AlBNAs (space group P3m1, trigonal)
functional: DFT-LDA
atomic volume: 13.5 Å3/atom

rock-salt SrO (space group Fm-3m)
functional: DFT (PBEsol)
atomic volume: 16.8 Å3/atom
experiment: volume = 14.99 Å³/atom (diffraction)